DFT results

Task: estimate the PET-MAD-S 1.6 (machine-learned potential) result for Be₃ZnTe₂S₂ (Cmm2, no. 35).
Answer: transverse speed of sound in a polycrystal 3.163 km/s and elastic Debye temperature 387.1 K

Task: estimate the HSE06 result for the Zn(Sc) defect in AlB2-type ScB₂ (P6/mmm, no. 191) (1/8 substitution).
Answer: density of states within about 0.4 eV of the Fermi level 0.203 states/eV per atom

Task: estimate the HISS result for Cu₂V₂O₇ (Fdd2, no. 43) (remark: not the ground state).
Answer: theoretical band gap 4.0 eV
In experiments on it, the band gap is 2.13 eV (powder, diffuse reflectance).

Task: estimate the r2SCAN+rVV10 result for K₂MoO₂S₂(001) surface (C2/c, no. 15) (thickness t = 4.1 Å).
Answer: theoretical smallest direct gap 2.916 eV

Q: What does r2SCAN give for Sb substituting for Ti in MgZrTiO5 (Cmc21) (1 in 6)?
A: The lattice constant a is 3.838 Å, the lattice constant b is 10.11 Å, the lattice constant c is 10.39 Å, the mean distance from the doped site to its 6 nearest neighbours is 2.118 Å and the change in volume per atom is 1.796 %.

Task: estimate the HSE06 result for the (11-20) surface of PrAlH6 (R-3m) (12.6 Å film).
Answer: theoretical band gap 3.2 eV

Q: What does HSE06 give for the V(Ga)× defect in YCu₃Ga₂ (Cmmm, no. 65) (36-atom supercell, elemental reference states) (remark: doubtful: it includes the strain energy of another functional's geometry)?
A: The formation energy is 1.8 eV.

Task: estimate the MACE-MPA-0 (machine-learned potential) result for CaRu₂O₆ (P3̄1m, no. 162) (remark: without LO-TO splitting).
Answer: highest zone-center phonon frequency 535 cm-1

Q: What does r2SCAN give for HfPt₇(100) surface (I4/mmm, no. 139) (thickness t = 7.9 Å)?
A: The work function is 5.1 eV.

Q: What does r2SCAN give for the Hᵢ× defect in TiAl₅ (Cmmm, no. 65) (36-atom simulation cell)?
A: The density of states within about 0.4 eV of the Fermi level is 0.533 states/eV per atom.

Q: What does r2SCAN give for ordered Si₀.₁₂₅Ge₀.₈₇₅N₂ (R3̄, no. 148) (remark: doubtful)?
A: The hole mass (harmonic mean over directions) is 0.517 m_e.

Task: estimate the r2SCAN result for BaZn2Al2Ga3 (Cm).
Answer: volume 20 Å³/atom